Simulation summary

monoclinic VTaGe2Si2 [Cm, no. 8] was studied in PET-OMAD-S (machine-learned potential) (remark: without LO-TO splitting), where its maximum zone-center phonon frequency (no LO-TO splitting) equals 351 cm^-1.

Within DFT (PBE), cubic SnAg2Cu [Fm-3m, no. 225] is found to have a ΔEf of 0.1 eV atom⁻¹.

rhombohedral LiBrF6 [R-3, no. 148] was studied in DFT (PBE), where its calculated smallest valence-to-conduction band gap at the same k-point equals 3.807 eV.

Within DFT (PBE), monoclinic NiPtGe2 [P21/m, no. 11] (-1% isotropic strain within the (001) plane) is found to have a DOS near EF (about ±0.2 eV) of 0.390 states/eV per atom, a strain-induced change in total energy of 2.182 meV/atom and an average in-plane stress (tensile positive) of -2.155 GPa.

tetragonal ordered HgS0.8Se0.2 [I-4m2, no. 119] was studied in PET-MAD-S 1.6 (machine-learned potential), where its cell volume per atom equals 27 Å³ per atom.

Within SCAN, rhombohedral LaSb2FeO6 [R3, no. 146] (remark: doubtful: it includes the strain energy of another functional's geometry) is found to have a ΔEf of -1.9 eV atom⁻¹.

Within DFT (PBEsol), groutite (HMnO2) (Pnma symmetry before optimization) (remark: not the ground state) is found to have a ρ_calc of 4.243 g cm⁻³, a mean NN distance of 1.376 Å, a lattice parameter a of 10.56 Å, a b-axis length of 2.882 Å, a unit-cell parameter c of 4.524 Å and a shortest distance between manganese and a neighbouring atom of 1.907 Å. In the lab, HMnO2 (Pnma) shows a density of 4.2 g/cm³ (groutite, given as specific gravity) and a = 10.667, b = 2.871, c = 4.554 Å (groutite (diaspore type), 298 K, Pnma setting, diffraction, on the paper's own axes).

2H-zinc monoselenide was studied in HSE06@PBE, where its calculated energy band gap equals 2.4 eV. Experiment gives it a band gap of 2.87 eV (at 15 K, by transmission spectroscopy, on a single crystal).